DFT results

In3PSb2 (Imm2) by revPBE+D3(BJ) => calculated band gap 0.00 eV
alumotantite (aluminum orthotantalate) by r2SCAN => volume 10.0 Å³/atom [experiment: volume = 10.06 Å³/atom (diffraction)]
ZrNbCN (P4/mmm) by r2SCAN => lattice constant a 3.194 Å, lattice constant c 4.587 Å
CuSnO2 (P4mm), atomically thin sheet, 2 monolayers by PBEsol+D3(BJ) => calculated band gap 0.00 eV
Al3As2Bi(100) slab (I-4m2), film 10.4 angstroms in thickness by PET-OMAD-S (machine-learned potential) => surface energy 0.58 J/m2
TiRuTe (F-43m) by PBEsol => volume 18.6 Å³/atom
ScAg2(110) slab (I4/mmm), film 5.0 angstroms in thickness by r2SCAN => work function 3.81 eV
CsRbTiF6 (P3m1) by PET-MAD-S 1.6+D3(BJ) (machine-learned potential) => lowest optical phonon at the zone centre (negative if imaginary) 62.24 cm⁻¹
TiGeO4(010) slab (Cmmm), film 13.0 angstroms in thickness by PBE => electron affinity 6.32 eV
PtGe2 (platinum digermanide) (Pnnm) by PBEsol => lattice constant a 5.780 Å, lattice constant b 6.205 Å, lattice constant c 2.920 Å, density 10.80 g/cm³, mean distance to the nearest neighbour 2.500 Å, shortest distance between two atoms 2.500 Å [experiment: a = 5.779, b = 6.197, c = 2.914 Å (diffraction, on the paper's own axes)]
WGeSi(100) slab (I4mm), film 4.9 angstroms in thickness by PBE => work function 4.78 eV
TaMoS4 (P-6m2) by vdW-DF-C09 (remark: doubtful) => density of states within about 0.4 eV of the Fermi level 0.335 states/eV per atom
MoRu (P-6m2), (11-20) surface, 5.5 Å film by r2SCAN => mean distance to the nearest neighbour 2.569 Å, distance between the film's outermost nuclei 3.765 Å, shortest distance between two atoms 2.558 Å
Sb2Se3 (antimony(III) selenide) (Pnma) by PET-OMAD-S+D3(BJ) (machine-learned potential) => volume 24.6 Å³/atom [experiment: volume = 27.09 Å³/atom (diffraction)]
zinc-blende Sn0.5Ge0.5(110) slab, H-terminated 6.5 Å slab by PBEsol => ionization potential 4.59 eV
Si6GeC5 (P31m), neutral missing silicon atom (v_Si) (site 1 of 3), 36 atoms/cell by PBEsol (remark: doubtful) => net spin moment of the cell 0.463 μB, largest spin moment on one atom 0.031 μB